DFT results

BiNaSe2 in R-3m, rhombohedral
functional: PET-OMAD-S (machine-learned potential)
incompressibility: 36 GPa

InGaN2 in P-4m2, -2.4% uniaxial strain along [001]
functional: PBEsol
incompressibility: 163 GPa

WMo in P4/nmm
functional: PBEsol
incompressibility: 304 GPa

zinc-blende AlP in F-43m, cubic
functional: LDA
incompressibility: 90 GPa
lab value: bulk modulus 95 GPa

rock-salt SrO in Fm-3m
functional: PBE+D3(BJ)
incompressibility: 90 GPa
lab value: bulk modulus 91.3 GPa (powder)

KCl
functional: PBEsol
incompressibility: 19 GPa
lab value: bulk modulus 18.4 GPa

Y3LaS4 in Pm-3m, cubic
functional: PBEsol
incompressibility: 99 GPa

rock-salt RbBr, at p = 1.5 GPa
functional: PET-OMAD-S (machine-learned potential)
incompressibility: 21 GPa
lab value: RbBr (Fm-3m) at ambient pressure: bulk modulus 13 GPa (polycrystal, 298 K)

Rh3Cu in Pm-3m, cubic
functional: PET-OMAD-S (machine-learned potential)
incompressibility: 247 GPa

TiSiSe in P4/nmm, tetragonal
functional: LDA
incompressibility: 135 GPa

MgBeSe2 in P3m1
functional: PBEsol
incompressibility: 58 GPa

zinc-blende ZnSe in F-43m, -1.6% uniaxial strain along [001]
functional: PBEsol
incompressibility: 67 GPa
lab value: unstrained ZnSe (F-43m): bulk modulus 59.5 GPa